First-principles data

crystal  symmetry  system  method  remark  result  measured
lithium arsenide (Li₃As)  Fm3̄m  -  hybrid DFT (HSE06)  -  calculated band gap E_g 1.8 eV  -
HfTiZr2S6Se2  Cm  -  HSE06+D3  doubtful: the cell and its end members may not have kept one structure  E_mix (ref. HfZrS₃Se and TiZrS₃Se, both Pm) 4.247 meV/atom  -
Al3 Cu1 Ni1 Pt1  P3m1  +2.4% [11̄00] uniaxial strain, lateral dimensions fixed  EAM (force field)  -  strain energy 2.741 meV/atom; tension-positive uniaxial stress 2.385 GPa  -
Cu5 Fe1 Pt2  I4/mmm  -  BEEF-vdW  not the ground state  net spin moment 0.5 μB/atom  -
Cu4 Fe1 S4  I4̄2m  +3% [001] uniaxial strain, lateral dimensions fixed  DFT-PBEsol  -  lowest zone-centre optic mode frequency (negative when imaginary) 87.78 1/cm  -
Al1 Ga1 Sb2  Pmm2  -  PET-MAD-S 1.6 (machine-learned potential)  -  lowest zone-centre optic mode frequency (negative when imaginary) 43.57 1/cm; isotropic average of the lattice thermal conductivity tensor at 300 K 32.23 W/(m K); lattice thermal conductivity (κ_xx + κ_yy + κ_zz)/3 at 300 K with one isotope per element 32.75 W/(m K)  -
Ga2SeTe2  Imm2  -  DFT-PBEsol  -  atomic volume 29 A^3/atom  -
Ag1 H3 Rb1  I4/mmm  constrained to the KAgH₃ lattice  PET-OMat-S (machine-learned potential)  -  lowest zone-centre optic mode frequency (negative when imaginary) 77.62 1/cm  -
ZrV2N3  P4/nmm  -  hybrid DFT (HSE06)  -  calculated band gap E_g 0.0 eV  -
Ba3 Se6 Ti2  I4/mmm  constrained to the Ba₃Ti₂S₆ lattice  DFT-PBEsol  -  lowest zone-centre optic mode frequency (negative when imaginary) 39.35 1/cm  -
Ba2 Mg2 O1 Sb2  P6₃/mmc  -  TASK  -  directionally averaged hole effective mass (harmonic mean) 0.332 m₀  -
Cs1 S2 Sc1  P6₃/mmc  -4.5% [11̄00] uniaxial strain  HISS  -  atomic volume 25 A^3/atom  -
Al3 Co1 Ir1 Ni1 Zr3  P6̄  -  DFT (r2SCAN)  -  intrinsic resistivity at 300 K 38 uOhm cm  -
S1 Se2 Sr3  Immm  -  DFT (r2SCAN)  -  calculated E_g^dir 3.145 eV  -
Cd3Mg2S5  R3m  -  DFT (r2SCAN)  without LO-TO splitting  ω_max(Γ) 377 1/cm  -
zinc orthostannate (Zn₂SnO₄)  Cmmm  -  DFT (LDA)  -  enthalpy of formation -1.8 eV/atom  -
Pt2 Rh1 Y1 Zr2  I4mm  -  hybrid DFT (HSE06)  -  atomic volume 19 A^3/atom  -
Cu3 Ti2  C2/m  -  DFT (r2SCAN)  -  enthalpy of formation 0.0 eV/atom  Cu3 Ti2 (P4/nmm): formation enthalpy -46.8 kJ/mol (calorimetry)
B2 Ge1 Mg1 O6  R3̄  -  MACE-MPA-0 (machine-learned potential)  -  C44 70.29 GPa; Poisson's ratio from the Hill-averaged bulk and shear moduli 0.237; longitudinal sound velocity v_l (polycrystalline) 8.630 km/s; aggregate shear-wave velocity V_S 5.066 km/s; θ_D^el 803.3 K  -
Cd2 Hg4 S1 Te5  P3m1  +1.5% [11̄00] uniaxial strain  PET-MAD-S 1.6 (machine-learned potential)  -  atomic volume 34 A^3/atom  -
LiHSe  Amm2  -  rev-vdW-DF2  -  atomic volume 18 A^3/atom  -
Ge2 Ni1 Pt1 Ti2  R3m  -2% [0001] uniaxial strain  hybrid DFT (HSE06)  -  calculated band gap E_g 1.2 eV  -
Cu1 Pt4  I4/m  -  DFT-PBEsol  -  electronic density of states near the Fermi level (within about 0.2 eV) 1.262 states/eV per atom; Voigt–Reuss–Hill shear modulus 71.61 GPa; Hill Young's modulus E_H 197.0 GPa; C11 338.2 GPa; C12 216.1 GPa; C13 237.2 GPa  -
RbTlPb2Cl6  R3  -  PET-MAD-S 1.6 (machine-learned potential)  -  enthalpy of formation -1.5 eV/atom  -